formula  symmetry  case  measured  functional  computed bandgap [eV]
KBe$_2$BO$_3$F$_2$  #155  -  optical gap = 9.7 eV (7 K, lowest)  HSE06@PBE  8.2
MgBeZn$_2$Se$_4$  #121  -  -  PBEsol  2.0
Na$_2$SiSe$_3$  #14  using the Ag$_2$SiSe$_3$ cell parameters  -  HSE06  3.2
ordered Hf$_{0.5}$Ti$_{1.5}$CoAu  #8  -  -  mBEEF  0.0
CdGe$_4$Se$_5$  #139  -  -  LDA  0.0
Y$_5$NiSe$_4$  #87  biaxial ε$_∥$ = +0.8%, (001) plane  -  PBEsol+DMFT  0.0
CdGa2S2Se2  P1  -  CdGa2S2Se2 (phase not stated): band gap = 2.67 eV (300 K, direct, absorption)  LC-ωPBE  7.7
Zr$_2$N$_2$O  #139  -  -  GW (G₀W₀@HSE06)  3.1
KAg$_2$TlSe$_2$  #164  -  -  TPSSh  0.7
Ge$_4$SeF$_6$  #146  -  -  HSE06  3.4
ordered Bi$_2$Se$_{1.5}$Te$_{1.5}$  #160  under uniaxial strain of +1.6% in the [11$\bar{2}$0] direction  -  HSE06+D3  0.6
GaAl$_2$S$_3$  #12  -  -  HSE06+D3  2.7